First-principles data

formula & symmetry & case & theory & result & experimental value \\
\hline
stannite Cu2HgSnSe4 & I-42m & +4.5% uniaxial strain along [001] & LDA & mean atomic volume 23.7 Å³ per atom & unstrained Cu2HgSnSe4 (I-42m): volume = 24.25 Å³/atom (diffraction) \\
SnGe$_3$SSe$_3$ & Pm, No. 6 & P = 1 GPa & HSE06 & calculated E$_g$ 1.04 eV & - \\
VReS₃Te & P3m1 & - & PBE+D3(BJ) & total magnetic moment per atom 0.11 Bohr magnetons per atom & - \\
WZrSiN & R3m, No. 160 & constrained to the ZrTaSiN lattice & PBE & near-Fermi-level density of states (DOS, window half-width ≈ 0.2 eV) 0.661 states/eV per atom; mean Fermi velocity ⟨v$_F$⟩ 3.245 10⁵ m/s & - \\
CuAu-ordered Ga2PAs & P-4m2 & - & LDA & second-order elastic constant C$_{33}$ 129.5 GPa; second-order elastic constant C$_{44}$ 63.94 GPa; Poisson's ratio (Voigt–Reuss–Hill average) 0.241; Vickers hardness (empirical model) 7.687 GPa; isotropic aggregate V$_P$ 5.539 km/s; isotropic aggregate V$_S$ 3.233 km/s & - \\
zinc tetraphosphide (ZnP$_4$) & P4$_1$2$_1$2, No. 92 & - & PBE0@PBE & calculated minimum direct band gap 1.990 eV & - \\
niobium dioxide (NbO$_2$) & C2/m, No. 12 & biaxially strained by +2.4% in the (100) plane & AM05 & near-Fermi-level density of states (DOS, window half-width ≈ 0.4 eV) 0.286 states/eV per atom & - \\
wurtzite gallium arsenide & P6$_3$mc, No. 186 & biaxially strained by +2% in the (10$\bar{1}$0) plane & PBE & mean atomic volume 24.7 Å³ per atom & unstrained GaAs (F-43m): volume = 22.59 Å³/atom (diffraction) \\